Computed values

## Ag4TeS7 in P1, +3.6% biaxial strain in the (001) plane, other dimensions held
DFT (r2SCAN) results
remark: without LO-TO splitting
maximum zone-center phonon frequency (no LO-TO splitting): 433 1/cm

## Y<sub>3</sub>N<sub>2</sub> in No. 166
DFT (LDA) results
remark: without LO-TO splitting
maximum zone-center phonon frequency (no LO-TO splitting): 458 1/cm

## NaTlIn2Cl4 in P2/m
DFT (r2SCAN) results
remark: without LO-TO splitting
maximum zone-center phonon frequency (no LO-TO splitting): 171 1/cm

## MoAl<sub>2</sub>Ba<sub>3</sub>O<sub>9</sub> in No. 164, at 4 gigapascals
DFT (r2SCAN) results
remark: without LO-TO splitting
maximum zone-center phonon frequency (no LO-TO splitting): 765 1/cm

## Cu2HgPbS2Se2 in Fmm2
PET-OMAD-S (machine-learned potential) results
remark: without LO-TO splitting
maximum zone-center phonon frequency (no LO-TO splitting): 285 1/cm

## ordered InP<sub>0.8</sub>Sb<sub>0.2</sub> in No. 8, +2% [100] uniaxial strain
PET-OMAD-S+D3(BJ) (machine-learned potential) results
remark: without LO-TO splitting
maximum zone-center phonon frequency (no LO-TO splitting): 331 1/cm

## BiNa<sub>2</sub>KBr<sub>6</sub> in No. 146, (0001) biaxial strain, ε<sub>∥</sub> = +1.6%, ε<sub>⊥</sub> = 0
DFT (PBEsol) results
remark: without LO-TO splitting
maximum zone-center phonon frequency (no LO-TO splitting): 159 1/cm

## NaAg3HfS4 in P-43m, +1.12% shear strain between [001] and [110]
DFT (PBEsol) results
remark: without LO-TO splitting
maximum zone-center phonon frequency (no LO-TO splitting): 371 1/cm

## L12 FeNi<sub>3</sub>, -1.2% isotropic strain within the (001) plane
MACE-MPA-0 (machine-learned potential) results
remark: without LO-TO splitting
maximum zone-center phonon frequency (no LO-TO splitting): 280 1/cm

## ordered AlP<sub>0.25</sub>As<sub>0.5</sub>Sb<sub>0.25</sub> in No. 160, +3% [0001] uniaxial strain
DFT (r2SCAN) results
remark: without LO-TO splitting
maximum zone-center phonon frequency (no LO-TO splitting): 413 1/cm

## AgCo<sub>2</sub>Zr<sub>2</sub> in No. 71, -1.5% isotropic strain within the (001) plane
DFT (PBEsol) results
remark: without LO-TO splitting
maximum zone-center phonon frequency (no LO-TO splitting): 303 1/cm

## ordered Sc<sub>0.25</sub>Al<sub>0.75</sub>N in No. 160, +0.75% isotropic strain within the (0001) plane
DFT (r2SCAN) results
remark: without LO-TO splitting
maximum zone-center phonon frequency (no LO-TO splitting): 825 1/cm

## α-Ti in P63/mmc
vdW-DF results
remark: without LO-TO splitting
maximum zone-center phonon frequency (no LO-TO splitting): 168 1/cm

## ZnAg<sub>2</sub>SiO<sub>4</sub> in No. 7, -0.5% [001] uniaxial strain
hybrid DFT (HSE06) results
remark: without LO-TO splitting
maximum zone-center phonon frequency (no LO-TO splitting): 932 1/cm

## TiCu<sub>2</sub>Se<sub>3</sub> in No. 12
DFT (PBEsol) results
remark: without LO-TO splitting
maximum zone-center phonon frequency (no LO-TO splitting): 321 1/cm

## LiIrS2 in P-3m1
DFT (PBEsol) results
remark: without LO-TO splitting
maximum zone-center phonon frequency (no LO-TO splitting): 354 1/cm

## NbLiO<sub>3</sub> in No. 2
DFT (r2SCAN) results
remark: without LO-TO splitting
maximum zone-center phonon frequency (no LO-TO splitting): 786 1/cm
expt.: NbLiO3 (R-3): highest zone-centre phonon 738 cm⁻¹ (powder, Raman scattering)

## WTaAs<sub>2</sub> in No. 44
PET-OMAD-S (machine-learned potential) results
remark: without LO-TO splitting
maximum zone-center phonon frequency (no LO-TO splitting): 271 1/cm

## ordered GaTe<sub>0.5</sub>Se<sub>0.5</sub> in No. 187, -2.4% [11-20] uniaxial strain
HSE06+D3 results
remark: doubtful: the cell may not be fully relaxed; without LO-TO splitting
maximum zone-center phonon frequency (no LO-TO splitting): 302 1/cm

## PtAu4 in I4/m, +1.5% biaxial strain in the (100) plane
DFT (r2SCAN) results
remark: without LO-TO splitting
maximum zone-center phonon frequency (no LO-TO splitting): 136 1/cm

## In<sub>2</sub>ScN<sub>3</sub> in No. 164
DFT (PBEsol) results
remark: without LO-TO splitting
maximum zone-center phonon frequency (no LO-TO splitting): 585 1/cm

## rhombohedral Ca<sub>3</sub>SiO<sub>5</sub>, +1% [0001] uniaxial strain
DFT (r2SCAN) results
remark: without LO-TO splitting
maximum zone-center phonon frequency (no LO-TO splitting): 963 1/cm

## Ir3Ge in I4/mcm
DFT (PBEsol) results
remark: without LO-TO splitting
maximum zone-center phonon frequency (no LO-TO splitting): 294 1/cm

## Ag<sub>2</sub>Pd<sub>3</sub>Mg in No. 164
EAM (force field) results
remark: without LO-TO splitting
maximum zone-center phonon frequency (no LO-TO splitting): 334 1/cm

## ordered SnS<sub>0.25</sub>Se<sub>0.5</sub>Te<sub>0.25</sub> in No. 160
PET-OMAD-S (machine-learned potential) results
remark: without LO-TO splitting
maximum zone-center phonon frequency (no LO-TO splitting): 190 1/cm

## Cd<sub>2</sub>Ir<sub>3</sub>Zr<sub>2</sub> in No. 166, +2.4% [1-100] uniaxial strain, lateral dimensions fixed
DFT (PBEsol) results
remark: without LO-TO splitting
maximum zone-center phonon frequency (no LO-TO splitting): 195 1/cm

## VNbMgO<sub>2</sub>F<sub>8</sub> in No. 8
rVV10 results
remark: without LO-TO splitting
maximum zone-center phonon frequency (no LO-TO splitting): 1065 1/cm

## Xe in No. 194, at 3 gigapascals
HSE06+D3 results
remark: without LO-TO splitting
maximum zone-center phonon frequency (no LO-TO splitting): 80 1/cm

## monoclinic B₂BaMgO₅ in C2, -1% biaxial strain in the (100) plane
hybrid DFT (HSE06) results
remark: without LO-TO splitting
maximum zone-center phonon frequency (no LO-TO splitting): 1401 1/cm

## NiAs-type BaO in P63/mmc, +2% biaxial strain in the (10-10) plane
DFT (PBEsol) results
remark: without LO-TO splitting
maximum zone-center phonon frequency (no LO-TO splitting): 416 1/cm
expt.: unstrained BaO (Fm-3m): highest zone-centre phonon 146 cm⁻¹ (infrared TO mode)

## Zn<sub>2</sub>AgRu in No. 123
MACE-MPA-0 (machine-learned potential) results
remark: without LO-TO splitting
maximum zone-center phonon frequency (no LO-TO splitting): 201 1/cm

## AlIn<sub>2</sub>Y<sub>2</sub>N<sub>5</sub> in No. 166
hybrid DFT (HSE06) results
remark: without LO-TO splitting
maximum zone-center phonon frequency (no LO-TO splitting): 660 1/cm